Simulation summary

Crystal  Symmetry  Theory  V/N [Å3/atom]  experimental value
Ga2SeS  R3m  r²SCAN+D4  23.1  -
CsTiBO₄  No. 186  r2SCAN meta-GGA  15.5  -
antimony(III) oxyfluoride  No. 19  r2SCAN meta-GGA  17.4  SbOF (Pnma): volume = 16.62 Å³/atom (diffraction)
Cs₅Ni₂Cl₉  No. 12  r²SCAN+U  33.1  -
LiGaW₂O₈  No. 13  r2SCAN meta-GGA  10.7  -
germanium dioxide  No. 162  rev-vdW-DF2  16.6  GeO2 (P42/mnm): volume = 9.26 Å³/atom (diffraction)
TlZrS₂  No. 194  r2SCAN meta-GGA  24.2  -
Ti3Ni7Be2  R-3m  r2SCAN meta-GGA  11.5  -
WCo₅P₃  No. 38  r2SCAN meta-GGA  11.2  -
ThS₂O₇(SO₄)  No. 5  r²SCAN+rVV10  13.0  -
LiLuH₃  No. 194  r2SCAN meta-GGA  10.1  -
TiCu2Zn3  P-3m1  r2SCAN meta-GGA  13.6  -
Ni₅Be₃  No. 123  r2SCAN meta-GGA  9.1  -
LiFeF₄  No. 14  r2SCAN meta-GGA  10.8  -
VMn₄Fe₃Al₃  No. 63  r2SCAN meta-GGA  12.7  -
KTlAg₂S₂  No. 129  r2SCAN meta-GGA  23.6  -